Compound, Space group, System, Theory, Remark, Result, experimental value
cubic Zr₄H₇O, "P4̄3m, No. 215", -, AM05, doubtful: it includes the strain energy of another functional's geometry, formation energy -0.99 eV per atom, -
InTe, -, "sheet, two layers, turned 180°, Te over Te", PET-OMAD-S+D3(BJ) (machine-learned potential), -, binding energy of the two layers 0.301 J/m², -
FeW, Pm-3m, 1 + 1 superlattice, WC, -, calculated band gap 0.00 eV, -
platinum(IV) selenide (PtSe₂), -, "2D form, two monolayers stacked with a 180° twist, selenium above deeper-lying selenium", PBE+D3(BJ), doubtful, ionization energy 4.91 eV, -
Al2Ga2P3As, Amm2, 1 + 1 superlattice, GFN1-xTB (tight binding), -, volume 22.0 Å³ per atom, -
Ga2SeS, -, "sheet, two layers, turned 180°, Se over Ga", SevenNet-l3i5+D3(BJ) (machine-learned potential), -, binding energy of the two layers 0.292 J/m², -
tetragonal Nb₂HfCN₂, "I4/mmm, No. 139", -, PET-OMat-S (machine-learned potential), -, volume 11.5 Å³ per atom, -
monoclinic GaAlSbAs, "Cm, No. 8", (2+2) SL, PET-MAD-S 1.6 (machine-learned potential), -, transverse speed of sound in a polycrystal 2.698 km/s; elastic Debye temperature 301.5 K, -
tetragonal Zr₂Ta₂C₂PN, "P4/mmm, No. 123", (3+3) SL, optB88-vdW, -, density of states within about 0.4 eV of the Fermi level 0.370 states/eV per atom, -
tetragonal SrBaHfSnO₆, "P4mm, No. 99", (1+1) SL, MACE-MPA-0 (machine-learned potential), -, formation energy -2.93 eV per atom, -
α-gallium mononitride, -, -, PBE+D3, -, volume 11.7 Å³ per atom, volume 11.52 Å³/atom (diffraction)
Bi2SeTe2, -, "sheet, two layers, turned 180°, Te over Te", DFT-r2SCAN, -, ionization energy 5.38 eV, -
monoclinic Sn₂Ge₂TeSSe₂, "Pm, No. 6", (1+1) SL, DFT (LDA), -, hole mass (harmonic mean over directions) 0.409 m_e, -
Bi2S3, -, "sheet, two layers, parallel, S over a deeper S", DFT (LDA), -, ionization energy 6.24 eV, -
trigonal LiMg, "P3̄m1, No. 164", (4+4) SL, PET-OMAD-S (machine-learned potential), -, volume 21.4 Å³ per atom, -
rhombohedral LaYAl₂O₆, "R3̄, No. 148", (2+2) SL, BLYP, -, electron effective mass 3.04 electron masses, -